compound & symmetry & method & atomic volume [Å³/atom] & measured \\
\hline
ThRhH$_6$ & P$\bar{6}$, no. 174 & r2SCAN & 8 & - \\
FeVF6 & R-3 & r2SCAN & 13 & - \\
LiIn$_2$SbO$_6$ & P2$_1$, no. 4 & r2SCAN & 12 & - \\
Cs$_3$Tl$_2$In & I4/mmm, no. 139 & PBE & 52 & - \\
CrVO4-type TlPO$_4$ & - & r2SCAN+rVV10 & 13 & volume = 12.73 Å³/atom (diffraction) \\
TaS2Cl2 & C2/m & PBE & 27 & - \\
BPS$_3$ & P2$_1$3, no. 198 & r2SCAN+rVV10 & 27 & - \\
NdAl₃(BO₃)₄ (neodymium aluminium borate) & No. 155 & PBE & 9 & - \\
Cr$_2$Pt$_5$Al & Cmmm, no. 65 & PBE & 15 & - \\
CaNiC2 & Cc & r2SCAN & 12 & - \\
CsIO$_4$ & I4$_1$/a, no. 88 & r2SCAN & 22 & CsIO4 (Pnma): volume = 21.20 Å³/atom (diffraction) \\
scheelite KReO$_4$ & - & HSE06 & 18 & volume = 16.92 Å³/atom (diffraction) \\
TlZnVO$_4$ & R3, no. 146 & r2SCAN & 18 & - \\
LiAgCl$_2$ & P6$_3$mc, no. 186 & r2SCAN & 19 & - \\
KYSiS$_4$ & P2$_1$, no. 4 & HSEsol & 24 & - \\
LuBi(PO$_4$)$_2$ & I$\bar{4}$m2, no. 119 & r2SCAN+rVV10 & 12 & - \\
Cu2BeSiTe4 & I-42m & r2SCAN & 25 & - \\
Ca2Ag2In & P4/mbm & r2SCAN & 25 & - \\
NaOH & R3m, no. 160 & r2SCAN+D3 & 10 & NaOH (P21/m): volume = 10.98 Å³/atom (diffraction) \\
KAgAu$_2$Se$_2$ & C2/m, no. 12 & HSE06 & 31 & - \\
BaNiGe3 & I4mm & r2SCAN & 20 & - \\
Lu$_4$CO$_2$Se$_2$ & R$\bar{3}$m, no. 166 & rev-vdW-DF2 & 17 & - \\
NaTlCdTe$_2$ & I$\bar{4}$m2, no. 119 & r2SCAN+rVV10 & 32 & - \\
Hf$_5$TaFeIn & P4mm, no. 99 & r2SCAN & 20 & - \\